DFT results

We ran rev-vdW-DF2 on Ca2MnI6 (P-31m) (at 0.5 GPa) and found that its volume is 36.6 Å³/atom.
We ran r²SCAN on CsNiO2 (Cmcm) (spins ferromagnetic) and found that its volume is 21.8 Å³/atom.
When ZrN (P6_3/mmc) is calculated with r2SCAN-L, the volume is 12.3 Å³/atom. In the lab, ZrN (Fm-3m) shows a volume of 11.99 Å³/atom (diffraction).
We ran PBEsol on VAu4 (C2/m) ((100) in-plane biaxial strain of +2%) and found that its volume is 16.6 Å³/atom.
We ran BEEF-vdW on CoCu6Al7 (P2/m) and found that its volume is 13.2 Å³/atom.
We ran rev-vdW-DF2 on Hf2ZrSnS8 (P1) (at 1 gigapascals) and found that its volume is 21.8 Å³/atom.
We ran r²SCAN on Ga2B2NAs3 (Amm2) and found that its volume is 15.5 Å³/atom.
We ran r²SCAN on Sc2Ti2O7 (Fd-3m) (at 8 gigapascals) and found that its volume is 10.4 Å³/atom.
We ran HSE06 on SrAuTeF (P4/nmm) and found that its volume is 22.5 Å³/atom.
When antiperovskite Ti3InN (uniaxial strain ε = -1.6% along [001]) is calculated with SevenNet-l3i5+D3(BJ) (machine-learned potential), the volume is 14.3 Å³/atom.
We ran PBEsol on Ru3NiGa4 (R-3m) and found that its volume is 13.1 Å³/atom.
When ScCo (Cmcm) is calculated with r²SCAN, the volume is 16.4 Å³/atom. In experiments on ScCo (Pm-3m), the volume is 15.55 Å³/atom (diffraction).